With PBEsol, we obtain for Co2 Fe5 Pd1 (I-4m2) (+0.5% biaxial strain parallel to (001)) a magnetic moment of 2.10 μB per atom.
With HSE06, we obtain for O6 Se1 Y2 (I-42m) a calculated band gap of 5.52 eV.
Calculations on Fe14AlGa (Cmmm) with HSE06 yield a density of states within about 0.4 eV of the Fermi level of 0.412 states/eV per atom, a spin polarisation near the Fermi level of -48.31 % and a largest spin moment on one atom of 3.077 μB.
Calculations on hcp Ta (P63/mmc) with MACE-MPA-0 (machine-learned potential) yield a volume of 18.6 Å³ per atom. Experimentally, Ta (P-421m) has a volume of 18.44 Å³/atom (295 K, diffraction).
Calculations on In4 O8 Si1 (C2/m) with LAK yield a calculated smallest direct gap of 2.095 eV.
With MS2, we obtain for Ba1 Cr1 Cu1 F6 (C2) a largest spin moment on one atom of 2.714 μB.
With HSE06, we obtain for Co4 La1 Nb1 (F-43m) a density of states within about 0.2 eV of the Fermi level of 0.837 states/eV per atom.
With HSE06+D3(BJ), we obtain for C₁₈H₁₀Cl₂O₂S₂ (P-1) (-3.6% [100] uniaxial strain, lateral dimensions fixed) a calculated band gap of 1.98 eV. Measurements on unstrained C18H10Cl2O2S2 (P-1) find an optical gap of 2.08 eV (295 K, optical spectroscopy).
With PBEsol, we obtain for AgInSTe (R3m) a lowest optical phonon at the zone centre (negative if imaginary) of 23.68 cm⁻¹.
Calculations on Pb2Se3 (R-3c) (-0.5% biaxial strain in the (0001) plane) with vdW-DF yield a density of states within about 0.2 eV of the Fermi level of 0.888 states/eV per atom.
With r²SCAN, we obtain for Ni5 Pd5 Ta2 (Pmmm) (uniaxial strain ε = -2% along [010]) a lattice constant a of 3.749 Å, a lattice constant b of 3.772 Å, a lattice constant c of 11.39 Å, a density of 12.25 g/cm³, a mean distance to the nearest neighbour of 2.628 Å and a shortest distance from Ta to its first shell of neighbours of 2.570 Å.
With SOGGA, we obtain for a free-standing 2D crystal of Ge1 Se1 Te1 (+1% in-plane biaxial strain) a density of states within about 0.2 eV of the Fermi level of 0.522 states/eV per atom, an energy relative to the unstrained cell of 1.824 meV/atom and a mean in-plane stress, positive in tension of 0.844 N/m.
With r²SCAN, we obtain for ZrNi4Au4 (I4/mmm) a volume of 14.8 Å³ per atom.
Calculations on Al4 As4 Ga1 In1 P2 (Cm) with LDA (remark: doubtful) yield an electron effective mass of 0.33 electron masses.
Calculations on H10 N2 Pb5 Te2 (C2/c) (under 6 GPa pressure) with r2SCAN+rVV10 yield a density of 7.831 g/cm³, a mean distance to the nearest neighbour of 1.599 Å and a mean distance from the Pb site to its 2 nearest neighbours of 2.100 Å.
Calculations on CoPt (P4/nmm) with r²SCAN yield a lowest optical phonon at the zone centre (negative if imaginary) of 83.19 cm⁻¹.
Calculations on Sc2ZrTaN4 (P2/m) (+0.75% uniaxial strain along [001]) with LDA yield a density of states within about 0.2 eV of the Fermi level of 0.282 states/eV per atom.
With MS2, we obtain for Ru1 Y1 Zn4 (F-43m) a formation energy of -0.32 eV per atom.
Calculations on In2 Ti3 Zn1 (P4/mmm) with PBEsol yield a formation energy of -0.21 eV per atom.
Calculations on Sr2LaTaO6 (R-3) with SevenNet-l3i5 (machine-learned potential) yield an elastic constant C44 of 39.26 GPa, a Poisson's ratio (Hill average) of 0.323, a longitudinal speed of sound in a polycrystal of 5.307 km/s, a transverse speed of sound in a polycrystal of 2.713 km/s and an elastic Debye temperature of 362.3 K.
With r²SCAN, we obtain for AgAu3Al4O8 (R-3m) a formation energy of -2.12 eV per atom.
Calculations on Be1 Te7 Zn6 (R3) with PBEsol yield a formation energy of -0.39 eV per atom.
With MACE-MPA-0 (machine-learned potential), we obtain for Sr2Pt3Ag4 (Fmmm) (remark: without LO-TO splitting) a highest zone-center phonon of 172 cm⁻¹.
Calculations on Tl2CdGeS4 (I-42m) with HSE06 yield a calculated smallest direct gap of 1.591 eV and a hole mass (harmonic mean over directions) of 0.721 m_e.